DFT results

- Sr3YO (Pm-3m): TM calculated band-gap energy 0.00 eV
- CdIn₂PbO₆ (R3̄): HSE (remark: doubtful: it includes the strain energy of another functional's geometry) ΔH_f -1.18 eV/atom
- LiTaRuPb (F4̄3m): rMS-RPBEl ΔH_f -0.05 eV/atom
- BNbO₄ (I4₁/amd): r²SCAN elastic stiffness coefficient c33 634.8 GPa, elastic stiffness coefficient c44 159.2 GPa, Poisson's ratio (Hill) 0.262, longitudinal wave velocity of the polycrystalline aggregate 9.693 km s⁻¹, polycrystalline transverse sound velocity 5.508 km s⁻¹, elastic-constant Debye temperature T_D 880.2 K
- RuIr4 (R-3m): HSE density of states within about 0.2 eV of the Fermi energy 0.670 states/eV per atom
- HgMg₃TeSe₃ (Amm2): r²SCAN (remark: doubtful) direction-averaged optical dielectric constant 5.741, long-wavelength index of refraction (isotropic average) 2.396
- BiSbSSe₂ (C2/m): r²SCAN+D3(BJ) atomic volume 27.1 Å3/atom
- SrAg2Ga (R-3m), +1.6% uniaxial strain along [1-100]: OFR2 density of states within about 0.2 eV of the Fermi energy 0.488 states/eV per atom, average Fermi velocity 6.851 10⁵ m/s
- MnAl₄ (Im3̄m), at the lattice parameters of MnGa₄: r²SCAN magnetization M 0.00 μ_B/atom
- BeZnS₂ (P4̄m2): DD-r²SCANH calculated E_g (direct) 4.699 eV
- Rh3IrAl4 (P4/mmm): GGA-PBEsol atomic volume 13.2 Å3/atom
- ScAl₅N₆ (P4̄m2): r²SCAN (remark: doubtful) directional harmonic mean hole mass ⟨1/m_h*⟩⁻¹ 1.245 m₀
- Cd₇S₆Se (R3m): r²SCAN directional harmonic mean hole mass ⟨1/m_h*⟩⁻¹ 0.447 m₀
- SrCu₂O₂ (I4₁/amd), +1.6% [110] uniaxial strain: r²SCAN E(ε) − E(0) 0.679 meV/atom, uniaxial stress σ (positive in tension) 0.926 GPa
- Au2AgSn (P4/mmm): r²SCAN ΔH_f -0.04 eV/atom
- Mg4RhZn (P4/mmm): r²SCAN (remark: doubtful) polarization-averaged intraband plasma energy 5.703 eV, intraband plasma energy for polarisation parallel to the c axis 5.575 eV
- bismuth antimonate (BiSbO₄) (I4₁/a): GGA-PBEsol (remark: without LO-TO splitting) highest optical phonon frequency at Γ 679 1/cm; vs experiment: BiSbO4 (C2/c): highest zone-centre phonon 783 cm⁻¹ (powder, Raman)
- Tl₃InP₂Bi₂ (C2): r²SCAN (remark: doubtful: differences from other cells or methods may come from unequal k-meshes, smearings or other settings) softest optical mode frequency at q = 0 (negative if unstable) 15.31 1/cm
- AgCu₂InS₄ (I4̄2m): PET-OMat-S (machine-learned potential) atomic volume 21.0 Å3/atom
- TiTa4 (R-3m): GGA-PBEsol compression modulus 188 GPa
- Sr₆AsN (C2/m), -1% [100] uniaxial strain: GGA-PBEsol (remark: without LO-TO splitting) highest optical phonon frequency at Γ 273 1/cm
- Ti₃TaIr₂ (Cmmm): PET-OMAD-S (machine-learned potential) softest optical mode frequency at q = 0 (negative if unstable) 95.74 1/cm
- Sr₂AgMg (P4/mmm), at the lattice parameters of Sr₂AgZn: GGA-PBEsol ρ_ab (phonon-limited, 300 K) 17.05 micro-ohm cm, c-axis electron-phonon resistivity at 300 K 20.70 micro-ohm cm, λ_ep 0.396, electron MFP at 300 K 7.338 nm
- delta-AuSn (P63/mmc): r²SCAN resistivity ρ at 300 K 11.8 micro-ohm cm; vs experiment: resistivity 10 μΩ cm (nickel arsenide structure, 298 K, approximate)
- Hf₄N (Cmmm): GGA-PBEsol atomic volume 18.1 Å3/atom
- YAu (Cmcm): r²SCAN D_calc 9.977 g/cm3, mean nearest-neighbor separation 3.006 angstrom, lattice parameter a 3.750 angstrom, b-axis lattice constant 10.97 angstrom, length of lattice vector c 4.626 angstrom, avg. NN distance at the Au site (2 neighbors) 3.005 angstrom
- Cs₂PdF₆ (P3̄m1): r²SCAN static dielectric constant 5.9
- La₂SeSPo (Cm): PET-MAD-S 1.6+D3(BJ) (machine-learned potential) atomic volume 31.5 Å3/atom
- CrAl (Cmcm): GGA-PBEsol density of states within about 0.2 eV of the Fermi energy 0.851 states/eV per atom, average Fermi velocity 2.312 10⁵ m/s, DOS spin polarization near E_F 7.55 %, largest on-site spin moment 0.584 μ_B
- MoNi₃ (P6₃/mmc): HSE calculated band-gap energy 0.00 eV
- CdTlF6 (R-3): r²SCAN density of states within about 0.2 eV of the Fermi energy 0.449 states/eV per atom
- MgPtPd₂ (P4/mmm), (001) in-plane biaxial strain of -1%: r²SCAN (001) out-of-plane strain 1.438 %